Computed values

formula  space group  case  method  remark  result  experimental value
Li2PbMgP2O8  P-3  constrained to the Li2BaMgP2O8 lattice  PBE  doubtful  effective mass of electrons 0.73 m0  -
Hf2ZrTiN4  Cm  -  PET-OMat-S (machine-learned potential)  -  K0 245 GPa  -
Sn3S4Se2  P-3m1  biaxial ε∥ = -1.5%, (0001) plane  PBE+D3(BJ)  -  effective mass of electrons 0.35 m0  -
LiPd2Sb  Fm-3m  -  PBE  -  average volume per atom 16.2 A^3/atom  -
indium orthovanadate  Cmmm  -  PBE  -  E_f -1.86 eV/atom  -
LiGaSTe  R3m  -  PBEsol  -  E_f -0.77 eV/atom  -
zirconium(IV) silicate  Pmmm  under 5 GPa pressure  rigid-ion Morse (force field)  -  average volume per atom 10.6 A^3/atom  ZrSiO4 (I41/amd) at ambient pressure: volume = 10.97 Å³/atom (diffraction)
Mo4S5Se3  Pm  ordering with Pm symmetry, 25% of pairs unlike  HSE06  -  calculated lowest direct bandgap 1.766 eV  -
InAlS3  Cm  -3% uniaxial strain along [010]  LDA  -  directionally averaged hole effective mass (harmonic mean) 0.557 m0  -
Zr9V4Ni  P6_3/mmc  -  PBE  -  largest single-site spin moment (m_max) 0.000 μB  -
PbBrI  P3m1  biaxial ε∥ = +1.6%, (0001) plane  r2SCAN+rVV10  without LO-TO splitting  highest-frequency Γ mode without LO–TO splitting 117 cm⁻¹  -
SnZnS2  P-6m2  at 0.5 GPa  optB88-vdW  -  average volume per atom 26.9 A^3/atom  -
Cu4In3GaO8  P2/m  -  HSE06  -  calculated lowest direct bandgap 1.886 eV  -
Mg4MnPt  C222  -  PBE  -  E_f -0.24 eV/atom  -
ScTaNi2Ga2  Pmc2_1  -  r2SCAN+rVV10  doubtful: it includes the strain energy of another functional's geometry  E_f -0.51 eV/atom  -
ZrNbO4  R-3m  -1.5% uniaxial strain along [11-20]  PET-OMat-S (machine-learned potential)  -  energy relative to the unstrained structure 2.024 meV/atom; tension-positive uniaxial stress -4.014 GPa  -